Calculated properties

Q: What does GGA-PBEsol give for tin germanide (SnGe2) in C2/m, No. 12 (+1% biaxial strain in the (001) plane)?
A: The unit-cell parameter a is 14.08 angstrom, the lattice parameter b is 4.260 angstrom, the c-axis lattice parameter is 5.948 angstrom, the calculated density is 5.435 g/cm^3, the ⟨dNN⟩ is 2.531 angstrom and the smallest first-neighbour distance of tin is 2.637 angstrom.

Q: What does GGA-PBE give for RuRhAl2 intermetallic in Fm-3m, No. 225?
A: The D(E) averaged from about 0.2 eV below to about 0.2 eV above EF is 0.289 states/eV per atom and the average Fermi velocity is 7.957 10⁵ m/s.

Task: estimate the GGA-PBE result for Al6AsP5 in Cm, No. 8 (on the lattice of Ga6P5As).
Answer: calculated minimum direct band gap 0.702 eV

Task: estimate the PET-OMAD-S+D3(BJ) (machine-learned potential) result for AgAlSSe in R3m, No. 160 (+3% biaxial strain in the (0001) plane, other dimensions held) (remark: without LO-TO splitting).
Answer: ω_max(Γ) 504 cm^-1

Q: What does GGA-PBEsol give for MnFe in P-6m2?
A: The lowest zone-center optical phonon frequency (negative if imaginary) is 213.3 cm^-1.

Task: estimate the GGA-PBE result for Y2PCl3 in P4/mmm.
Answer: V/N 27.3 Å³ per atom

Q: What does GGA-PBE give for CaB6 in Pm-3m?
A: The V/N is 10.2 Å³ per atom.
Measurements on it find a volume of 10.21 Å³/atom (diffraction).

Q: What does GGA-PBEsol give for GeMgO3Zn in P3m1, No. 156?
A: The me* is 1.40 m0.

Task: estimate the LAK result for MoRe3S5Se3 in Pm, No. 6 (remark: doubtful: it includes the strain energy of another functional's geometry).
Answer: heat of formation -0.38 eV/atom

Task: estimate the PET-OMat-S (machine-learned potential) result for 4H-germanium (-2.4% biaxial strain in the (0001) plane) (remark: without LO-TO splitting).
Answer: ω_max(Γ) 292 cm^-1
When unstrained Ge (diamond, Fd-3m) is measured, the highest zone-centre phonon is 300.6 cm⁻¹ (Raman).

Q: What does GGA-PBEsol give for LiHg3 in P63/mmc (+3.6% biaxial strain in the (0001) plane)?
A: The V/N is 20.8 Å³ per atom.

Q: What does DFT-LDA give for MgZnGe2O6 in Pmc21?
A: The calculated band-gap energy is 2.09 eV.

Task: estimate the HSE06 hybrid DFT result for zirconium tin selenide (ZrSn3Se8) in P-3m1, No. 164.
Answer: calculated band-gap energy 0.92 eV

Q: What does PBE+U give for potassium sodium manganese oxide (KNa7Mn2O6) in C2/m, No. 12?
A: The heat of formation is -1.58 eV/atom.

Q: What does GFN1-xTB (tight binding) give for a sheet of cuprous iodide (CuI) (remark: without LO-TO splitting)?
A: The ω_max(Γ) is 185 cm^-1.

Q: What does rev-vdW-DF2 give for mercurous sulphate (Hg2SO4) in P2/c, No. 13 (-1% biaxial strain in the (001) plane)?
A: The hole conductivity effective mass (directional harmonic mean) is 0.499 m0, the strain-induced change in total energy is 0.767 meV/atom and the average of the two in-plane principal stresses (tension taken as positive) is -0.538 GPa.

Task: estimate the GGA-PBE result for TaHfC2 in P-3m1.
Answer: heat of formation -0.40 eV/atom

Q: What does LAK give for AgCuSn intermetallic in I4mm, No. 107 (at 16 GPa)?
A: The D(E) averaged from about 0.2 eV below to about 0.2 eV above EF is 0.234 states/eV per atom and the average Fermi velocity is 11.36 10⁵ m/s.

Q: What does r2SCAN+rVV10 give for In3GaTe2Se2 in P3m1 (-1.2% biaxial strain in the (0001) plane)?
A: The V/N is 30.7 Å³ per atom.

Q: What does PBE+D3(BJ) give for antimony tritelluride (Sb2Te3) in R-3m, No. 166?
A: The B0 is 41 GPa.
Experiment gives it a bulk modulus of 40 GPa (equation of state with B' = 4.0).

Q: What does GGA-PBE give for lead tin selenide (PbSnSe2) in R-3m, No. 166 (on the lattice of PbSnS2)?
A: The ⟨dNN⟩ is 2.942 angstrom and the mean bond length between the Se site and its 6 nearest neighbours is 2.960 angstrom.

Q: What does GGA-PBEsol give for Mo in Im-3m?
A: The V/N is 15.3 Å³ per atom.
In experiments on it, the volume is 15.59 Å³/atom (diffraction).

Q: What does GGA-PBEsol give for magnesia (MgO) in P4_2/mnm, No. 136 (+2% uniaxial strain along [001], other dimensions held)?
A: The me* is 0.35 m0.

Task: estimate the PET-OMat-S (machine-learned potential) result for Co2Cu in I4/mcm.
Answer: V/N 11.8 Å³ per atom

Task: estimate the GGA-PBEsol result for tungsten germanide (W5Ge3) in P6_3/mcm, No. 193 (+2.25% biaxial strain in the (0001) plane).
Answer: V/N 15.5 Å³ per atom

Task: estimate the PET-MAD-S 1.6 (machine-learned potential) result for scandium monocarbide (ScC) in Fm-3m, No. 225 (on the lattice of NbC).
Answer: longitudinal acoustic velocity (polycrystalline average) 9.108 km/s, transverse sound velocity vt of the polycrystalline aggregate 4.627 km/s and Debye characteristic temperature from elastic data 686.1 K

Task: estimate the SevenNet-l3i5 (machine-learned potential) result for CoNiGe4 in R-3m.
Answer: Hill shear modulus 19.17 GPa, Hill-averaged Young's modulus 54.38 GPa, c11 137.7 GPa, c12 98.84 GPa, c13 97.16 GPa and c33 142.5 GPa

Q: What does r2SCAN meta-GGA give for CGeSiSn in Pmm2, No. 25 (at 4 GPa)?
A: The unit-cell parameter a is 3.214 angstrom, the lattice parameter b is 3.915 angstrom, the c-axis lattice parameter is 5.498 angstrom, the calculated density is 5.554 g/cm^3, the ⟨dNN⟩ is 2.094 angstrom and the smallest first-neighbour distance of carbon is 1.889 angstrom.

Task: estimate the GGA-PBEsol result for PtSn4 intermetallic in Ccce, No. 68 (+1% biaxial strain in the (001) plane) (remark: doubtful).
Answer: strain-induced change in total energy 1.417 meV/atom

Q: What does GGA-PBEsol give for AgCs4LiO8V2 in Cm, No. 8 (+3% uniaxial strain along [100], other dimensions held)?
A: The ⟨dNN⟩ is 2.091 angstrom, the smallest first-neighbour distance of lithium is 1.943 angstrom and the first-shell Li bond distance (max.) is 2.061 angstrom.

Q: What does PET-MAD-S 1.6 (machine-learned potential) give for InGaAsSb in R3m?
A: The c44 is 24.86 GPa, the νH is 0.270, the theoretical Vickers hardness (Hv, empirical model) is 4.216 GPa, the longitudinal acoustic velocity (polycrystalline average) is 4.007 km/s, the transverse sound velocity vt of the polycrystalline aggregate is 2.248 km/s and the Debye characteristic temperature from elastic data is 243.4 K.

Task: estimate the r2SCAN+rVV10 result for C5Si3Ti3 in Cm, No. 8.
Answer: D(E) averaged from about 0.4 eV below to about 0.4 eV above EF 0.220 states/eV per atom